DFT results

HSE06 predicts that Mg$_{2}$AlBiO$_{6}$ (space group R3, no. 146) has a calculated widest gap near the Fermi level of 3.614 eV and a calculated gap between filled and empty levels of 3.052 eV. r²SCAN+rVV10 predicts that Fe substituting for Mg in Mg3N2 (space group Ia-3) (1 in 24) (remark: doubtful) has a calculated widest gap near the Fermi level of 0.896 eV. Experiment gives undoped Mg3N2 (anti-bixbyite, Ia-3) a band gap of 2.8 eV. GW (G₀W₀@r²SCAN) predicts that substitutional Ni on the Mg site in pyrite-type magnesium dioxide (on 1 of 16 sublattice sites) has a calculated widest gap near the Fermi level of 6.202 eV and a calculated gap between filled and empty levels of 6.202 eV. Measurements on MgO2 (Pa-3) find an optical gap of 4.41 eV (nanostructure, UV-Vis absorption). HSE06 predicts that Ni$_{6}$V$_{6}$O$_{19}$Cl$_{2}$ (space group P1, no. 1) (two widely spaced dopants) (remark: doubtful) has a calculated widest gap near the Fermi level of 2.171 eV, a calculated gap between filled and empty levels of 2.171 eV, a net spin moment of the cell of 12 μB and a largest spin moment on one atom of 1.753 μB. r²SCAN+D3(BJ)-ATM predicts that substitutional Cl on the Br site in rock-salt silver monobromide (space group Fm$\bar{3}$m, no. 225) (on 1 of 16 sublattice sites) has a calculated widest gap near the Fermi level of 1.270 eV and a calculated gap between filled and empty levels of 1.270 eV. In experiments on undoped AgBr (Fm-3m), the band gap is 2.5 eV (powder, UV-vis diffuse reflectance). HSE06 predicts that substitutional N on the O site (3-fold site) in ZnIn$_{2}$TiO$_{6}$ (space group R3, no. 146) (on 1 of 24 sublattice sites) (remark: doubtful) has a calculated widest gap near the Fermi level of 2.346 eV. HSE06 gives AgPb$_{2}$ClBr$_{4}$ (space group C2/m, no. 12) a calculated widest gap near the Fermi level of 3.060 eV and a calculated gap between filled and empty levels of 3.060 eV. r2SCAN gives Cs$_{2}$AuSb (space group Cmcm, no. 63) a calculated widest gap near the Fermi level of 1.319 eV and a calculated gap between filled and empty levels of 1.319 eV. HSE06 gives substitutional In on the Zr site in monoclinic zirconium(IV) oxide (space group P2$_{1}$/c, no. 14) (on 1 of 16 sublattice sites) a calculated widest gap near the Fermi level of 3.393 eV, a calculated gap between filled and empty levels of 1.926 eV, a net spin moment of the cell of 1 μB and a largest spin moment on one atom of 0.621 μB. Experiment gives undoped ZrO2 (monoclinic, P21/c) a band gap of 5.83 eV (direct). HSE06 predicts that silver astatide (space group F$\bar{4}$3m, no. 216) has a calculated widest gap near the Fermi level of 1.534 eV and a calculated gap between filled and empty levels of 1.534 eV. DD-r²SCANH gives Si substituting for P in Fr4ZnP2 (space group R-3m) (1 in 8) (remark: doubtful) a calculated widest gap near the Fermi level of 1.094 eV and a calculated gap between filled and empty levels of 1.094 eV. HSE06 predicts that substitutional Se on the As site in CoAsTe (space group P2$_{1}$3, no. 198) (on 1 of 16 sublattice sites) has a calculated widest gap near the Fermi level of 0.992 eV and a calculated gap between filled and empty levels of 0.000 eV. PBE0 gives a neutral Al-on-Fe antisite in Bi2FeAlO6 (space group R-3) (40-atom cell) (remark: not the ground state) a calculated widest gap near the Fermi level of 3.704 eV, a calculated gap between filled and empty levels of 3.704 eV, a net spin moment of the cell of 15 μB and a largest spin moment on one atom of 4.177 μB. r2SCAN gives In2AlSb3 (space group Cm) a calculated widest gap near the Fermi level of 0.628 eV and a calculated gap between filled and empty levels of 0.628 eV. HSE06+SOC gives an atomically thin sheet of RhSbS$_{3}$ a calculated widest gap near the Fermi level of 1.116 eV and a calculated gap between filled and empty levels of 1.116 eV. GW (G₀W₀@r²SCAN) gives Co substituting for Au (6-fold site) in Au2BrI (space group Cmme) (1 in 16) a calculated widest gap near the Fermi level of 1.532 eV and a calculated gap between filled and empty levels of 1.532 eV. HSE06 predicts that substitutional In on the Sr site in Sr$_{6}$GeO$_{8}$ (space group Fm$\bar{3}$m, no. 225) (16.7% In substitution) has a calculated widest gap near the Fermi level of 2.222 eV and a calculated gap between filled and empty levels of 0.000 eV. DD-RSH-CAM+SOC predicts that Hg$_{3}$STe$_{2}$ (space group C2, no. 5) has a calculated widest gap near the Fermi level of 1.562 eV and a calculated gap between filled and empty levels of 1.562 eV. HSE06 gives a neutral Sb vacancy (next to 2 Al and 2 In) in In3Al2Sb5 (space group I-4m2) (30-atom cell) (remark: doubtful: the run may have ended in a false, metastable or unconverged electronic or spin state) a calculated widest gap near the Fermi level of 0.254 eV, a calculated gap between filled and empty levels of 0.000 eV, a net spin moment of the cell of 0.000 μB and a largest spin moment on one atom of 0.000 μB. HSE06 gives a neutral Te interstitial in Mg$_{2}$CdHgTe$_{4}$ (space group I$\bar{4}$, no. 82) (supercell of 32 atoms) a calculated widest gap near the Fermi level of 1.201 eV and a calculated gap between filled and empty levels of 1.201 eV. HSE06 gives a neutral Li interstitial in CsRbPdS$_{2}$ (space group Imm2, no. 44) (supercell of 35 atoms) a calculated widest gap near the Fermi level of 2.122 eV and a calculated gap between filled and empty levels of 0.000 eV. r²SCANh predicts that potassium metaantimonate (space group Fd$\bar{3}$m, no. 227) has a calculated widest gap near the Fermi level of 2.878 eV and a calculated gap between filled and empty levels of 2.878 eV. r²SCAN0 gives Ba2SrV2O8 (space group R-3m) a calculated widest gap near the Fermi level of 6.530 eV and a calculated gap between filled and empty levels of 6.530 eV. HSE06 gives Cd4Zn4Se7Te (space group P3m1) a calculated widest gap near the Fermi level of 0.752 eV and a calculated gap between filled and empty levels of 0.752 eV. r²SCAN+rVV10 gives substitutional Ga on the Cu site in Cu$_{2}$SiS$_{3}$ (space group Cmc2$_{1}$, no. 36) (on 1 of 12 sublattice sites) a calculated widest gap near the Fermi level of 0.998 eV and a calculated gap between filled and empty levels of 0.998 eV. In experiments on undoped Cu2SiS3 (Cc), the band gap is 2.56 eV (powder). HSE06 predicts that the neutral P vacancy (site 3 of 8) in In$_{3}$GaAl$_{4}$P$_{8}$ (space group Pm, no. 6) (supercell of 32 atoms) has a calculated widest gap near the Fermi level of 1.013 eV and a calculated gap between filled and empty levels of 0.000 eV. HSE06 predicts that the neutral Cr vacancy (site 4 of 4) in KCr$_{3}$S$_{5}$ (space group C2/m, no. 12) (supercell of 36 atoms) (remark: not the ground state; doubtful) has a calculated widest gap near the Fermi level of 0.837 eV, a calculated gap between filled and empty levels of 0.280 eV and a net spin moment of the cell of 30 μB. SCAN0 gives a neutral Se vacancy (site 5 of 5) in Ga8TeSe5S2 (space group P3m1) (48-atom cell) a calculated widest gap near the Fermi level of 1.399 eV and a calculated gap between filled and empty levels of 1.399 eV. LDA gives substitutional S on the P site in Cd$_{2}$GeSiP$_{4}$ (space group I$\bar{4}$, no. 82) (on 1 of 20 sublattice sites) a calculated widest gap near the Fermi level of 0.880 eV and a calculated gap between filled and empty levels of 0.000 eV. r2SCAN gives substitutional S on the As site (site 3 of 4) in In$_{3}$Ga$_{3}$P$_{2}$As$_{4}$ (space group P1, no. 1) (on 1 of 8 sublattice sites) a calculated widest gap near the Fermi level of 0.243 eV and a calculated gap between filled and empty levels of 0.000 eV. HSE06 predicts that zinc orthosilicate (space group P$\bar{3}$m1, no. 164) has a calculated widest gap near the Fermi level of 4.314 eV and a calculated gap between filled and empty levels of 4.314 eV. In experiments on Zn2SiO4 (willemite, R-3), the band gap is 5.4 eV. DD-r²SCANH gives Si substituting for P (Si_{P}) in lacroixite (NaAlPO₄F) (sublattice concentration 1/4) a calculated widest gap near the Fermi level of 6.030 eV, a calculated gap between filled and empty levels of 4.124 eV, a net spin moment of the cell of 1 μB and a largest spin moment on one atom of 0.432 μB.